Simulation summary

Mo3Ru6Ni (P3m1) (+1.5% uniaxial strain along [1-100]) was studied in PET-OMat-S (machine-learned potential), where its atomic volume equals 14.3 Å3/atom.
ordered LiTa0.5Nb0.5O3 (No. 148) ((0001) biaxial strain, ε = +1%) was studied in DFT-PBE, where its direction-averaged hole mass m_h (harmonic mean) equals 1.814 m_0.
Within rSCAN, AgAl (No. 166) ((0001) biaxial strain, ε = -1.2%) is found to have a calculated electronic band gap of 0.00 eV.
CaZrO3 (P3m1) (-1% biaxial strain in the (0001) plane) was studied in HSE06@PBE, where its calculated min. direct gap equals 5.587 eV.
Within DFT (LDA), rhombohedral antimony selenide (No. 166) is found to have a lowest zone-centre optic mode frequency (negative when imaginary) of 57.55 cm-1.
Mg5ZnO6 (No. 38) was studied in RPBE+D3 (remark: doubtful: it includes the strain energy of another functional's geometry), where its heat of formation equals -2.41 eV per atom.
Within PBE+D3, wurtzite indium antimonide (remark: without LO-TO splitting) is found to have a highest Γ-point phonon frequency of 174 cm-1. In the lab, InSb (zinc blende, F-43m) shows a highest zone-centre phonon of 180 cm⁻¹ (Raman spectroscopy).
Within DFT-r2SCAN, fluorite calcium fluoride ((111) biaxial strain, ε = -1%) is found to have a direction-averaged hole mass m_h (harmonic mean) of 1.968 m_0, a strain energy of 1.175 meV per atom and a mean biaxial stress (tension positive) of -1.425 GPa.
Hf3Si3N8 (No. 146) was studied in DFT-PBEsol, where its calculated electronic band gap equals 2.71 eV.
Within DFT-PBEsol, Ge2ZrSiO6 (No. 25) is found to have a density ρ of 4.932 g/cm³, an avg. NN distance r_NN of 1.858 Å, a lattice constant a of 3.808 Å, a unit cell dimension b of 7.161 Å, a cell parameter along the c axis of 4.453 Å and a mean first-shell distance at the Si site of 1.603 Å.
WGeSi (No. 107) ((001) biaxial strain, ε = +1%) was studied in PET-OMat-S (machine-learned potential), where its strain energy equals 3.773 meV per atom and its mean biaxial stress (tension positive) equals 4.034 GPa.
Within DFT-PBEsol, HfO2 (P3221) (remark: doubtful; without LO-TO splitting) is found to have a highest Γ-point phonon frequency of 953 cm-1. Experiment gives HfO2 (P21/c) a highest zone-centre phonon of 773 cm⁻¹ (Raman scattering).
Within vdW-DF-cx, 2H-copper indium oxide (No. 194) is found to have an atomic volume of 14.0 Å3/atom. In experiments on CuInO2 (R-3m), the volume is 13.60 Å³/atom (diffraction).
Within PET-OMAD-S+D3(BJ) (machine-learned potential), InGaSe2 (R3m) (+4.5% uniaxial strain along [1-100]) is found to have an atomic volume of 25.4 Å3/atom.
B20 MnSi (P213) (-0.5% biaxial strain in the (001) plane) was studied in DFT-PBE, where its calculated electronic band gap equals 0.00 eV. Experimentally, unstrained MnSi (P213) has a band gap of 0 eV (a metal, no gap).
Within DFT-r2SCAN, In2AlSb2As (P3m1) (+1.2% biaxial strain in the (0001) plane) (remark: without LO-TO splitting) is found to have a highest Γ-point phonon frequency of 346 cm-1.
InBN2 (No. 122) was studied in PET-OMAD-S (machine-learned potential), where its atomic volume equals 9.5 Å3/atom.
Ti7V (P-6m2) was studied in DFT-PBEsol, where its atomic volume equals 16.2 Å3/atom.
Cs2SnBr3I3 (No. 160) ((11-20) biaxial strain, ε = -2%) was studied in DFT-r2SCAN, where its calculated min. direct gap equals 0.858 eV. As measured, unstrained Cs2SnBr3I3 (cubic, Fm-3m) has a band gap of 1.43 eV.
Ag2Cd (No. 139) ((001) biaxial strain, ε = -1.5%) was studied in vdW-DF-cx, where its mean density of states in a window of roughly ±0.2 eV centred on E_F equals 0.287 states/eV per atom and its mean biaxial stress (tension positive) equals -1.081 GPa.
In7P5As2 (No. 160) (+2.4% [0001] uniaxial strain) was studied in GFN1-xTB (tight binding), where its atomic volume equals 27.2 Å3/atom.
Within PET-MAD-S 1.6+D3(BJ) (machine-learned potential), rocksalt potassium fluoride is found to have an atomic volume of 18.5 Å3/atom. As measured, KF (Fm-3m) has a volume of 19.11 Å³/atom (diffraction).
Li2MgSb2O7 (No. 139) was studied in DFT-PBE, where its heat of formation equals -1.66 eV per atom.
RuIrGeSi (No. 99) ((001) biaxial strain, ε = +1%) was studied in optB88-vdW, where its atomic volume equals 14.3 Å3/atom.
Hf3Ti2Ga3 (No. 193) ((0001) biaxial strain, ε = +1.2%) was studied in PET-OMAD-S (machine-learned potential), where its atomic volume equals 18.0 Å3/atom.
Within PET-OMat-S (machine-learned potential), ordered Mg0.2Hg0.2Cd0.6S (No. 160) is found to have a lowest zone-centre optic mode frequency (negative when imaginary) of 24.88 cm-1.
Within DFT-PBE, YNbNiZn (No. 6) is found to have a lattice constant a of 3.341 Å, a unit cell dimension b of 4.242 Å, a cell parameter along the c axis of 5.285 Å, a density ρ of 6.964 g/cm³, an avg. NN distance r_NN of 2.606 Å and a conventional unit cell angle β of 103.1 °.
zinc telluride (No. 181) (+2.25% biaxial strain in (0001), no Poisson relaxation) was studied in MACE-MPA-0 (machine-learned potential) (remark: without LO-TO splitting), where its highest Γ-point phonon frequency equals 163 cm-1. In experiments on unstrained ZnTe (zinc blende, F-43m), the highest zone-centre phonon is 177 cm⁻¹ (single crystal, 300 K, off-resonance Raman).
CoNiSi4 (No. 123) ((001) biaxial strain, ε = -1.2%) was studied in revPBE, where its calculated electronic band gap equals 0.00 eV.
Within DFT-PBE, SnO2 (P63/mmc) is found to have a density ρ of 2.828 g/cm³, an avg. NN distance r_NN of 1.930 Å, a lattice constant a of 6.303 Å, a cell parameter along the c axis of 10.29 Å and a ⟨d⟩ from the Sn site to its 4 NNs of 1.930 Å. Experimentally, SnO2 (cassiterite, P42/mnm) has a density of 6.99 g/cm³ (gem-quality mineral).
Ge9SnSi2 (No. 8) (+4.5% [010] uniaxial strain) was studied in DFT-PBEsol, where its atomic volume equals 23.8 Å3/atom.
Within SevenNet-l3i5 (machine-learned potential), CoCu2Al2 (R3m) is found to have a bulk modulus K of 170 GPa.